Computed values

| crystal | symmetry | system | measured | method | remark | mean atomic volume [Å3/atom] |
|---|---|---|---|---|---|---|
| chalcopyrite ZnSiP₂ | I4̄2d, No. 122 | uniaxially strained by -0.8% along [100] | - | HSE06 | - | 19.0 |
| CdSbAs | P3m1, No. 156 | - | - | PET-OMAD-S (machine-learned potential) | - | 24.3 |
| Ag2PbSe2O8 | R-3m | - | - | MACE-MPA-0 (machine-learned potential) | - | 14.7 |
| CaAl₂C₂ | P3̄m1, No. 164 | (0001)-plane biaxial strain: -3.6% | - | mBEEF | - | 12.2 |
| Si₅C₄Ge | I4̄, No. 82 | - | - | r2SCAN | - | 12.0 |
| Sc2NiAs | Amm2 | - | - | HSE06 | - | 17.7 |
| vacancy-ordered double perovskite Cs₂HfBr₆ | - | input cell with Fm-3m symmetry | - | PET-OMAD-S (machine-learned potential) | - | 34.8 |
| SrS | R3m | - | SrS (Fm-3m): volume 27.26 Å³/atom (diffraction) | PBE0 | - | 27.6 |
| Nb2O5 | C2/m | +1% uniaxial strain along [001] | unstrained Nb2O5 (C2/m): volume 14.64 Å³/atom (diffraction) | PBEsol | - | 17.8 |
| Au₅AgZn | P4/mmm, No. 123 | - | - | PET-OMAD-S (machine-learned potential) | - | 17.2 |
| CaBeSi₂N₄ | I4̄, No. 82 | - | - | PBEsol | - | 10.3 |
| Ca4SnAs | P4/mmm | - | - | r2SCAN | - | 31.9 |
| CaF2-type CoSi₂ | - | (111)-plane biaxial strain: -1% | unstrained CoSi2 (Fm-3m): volume 12.87 Å³/atom (diffraction) | LDA | - | 12.2 |
| MnVCo₆Si₄ | C2/m, No. 12 | - | - | PBEsol | - | 10.8 |
| Mg₃RuNi₂In₃ | P6̄2m, No. 189 | - | - | PBEsol | - | 16.8 |
| Zr₂TaIr | Cmmm, No. 65 | - | - | PBEsol | - | 18.5 |
| Ga₂AlBAs₄ | P4̄2m, No. 111 | - | - | GFN1-xTB (tight binding) | - | 20.4 |
| Ga₂AlBN₄ | P4̄2m, No. 111 | (001)-plane biaxial strain: +1.5% | - | MS2 | - | 9.9 |
| CdZnAl2In2O8 | Cm | - | - | Hartree-Fock | doubtful: this method may have relaxed the cell to another structure than the given one | 12.0 |
| Cd2YBiO6 | R3 | - | - | r2SCAN+rVV10 | - | 13.8 |
| Ba₂AuAs | R3̄m, No. 166 | - | - | r2SCAN | - | 37.9 |
| Sb₂Se₂Te | R3m, No. 160 | uniaxially strained by -1.2% along [11̄00] | unstrained Sb2Se2Te (R3m): volume 28.79 Å³/atom (diffraction) | LDA | - | 27.1 |
| NbRu2 | P-6m2 | - | - | r2SCAN | - | 14.9 |
| Cs₂PbZnF₆ | Fm3̄m, No. 225 | - | - | PET-MAD-S 1.6+D3(BJ) (machine-learned potential) | - | 17.9 |
| HgZn₄Te₅ | P3m1, No. 156 | - | - | Stillinger-Weber (force field) | - | 29.4 |
| MgZn₆In | P6̄m2, No. 187 | - | - | PET-OMAD-S (machine-learned potential) | - | 16.3 |
| NbAgCo₃Ni | R3m, No. 160 | (0001)-plane biaxial strain: +1.5% | - | r2SCAN | - | 13.0 |
| TiPtSi | F-43m | +1% biaxial strain in the (001) plane | - | PBEsol | - | 16.7 |
| CsMg4PAs2 | P4/mmm | - | - | PBEsol | - | 25.7 |
| SrPdH₄ | Immm, No. 71 | - | - | r2SCAN | - | 12.3 |
| 2H-WS₂ | P6₃/mmc, No. 194 | uniaxially strained by -1.5% along [11̄00] | unstrained WS2 (P63/mmc): volume 17.68 Å³/atom (diffraction) | r2SCAN+rVV10 | - | 18.0 |
| TaRhCoZn | I4̄m2, No. 119 | - | - | optB86b-vdW | - | 13.7 |